DFT results

formula  symmetry  measured  theory  theoretical band gap E_g [eV]
trigonal CBTS  P3121  band gap = 1.88 eV (UV-vis diffuse reflectance)  DFT-HSE06  1.8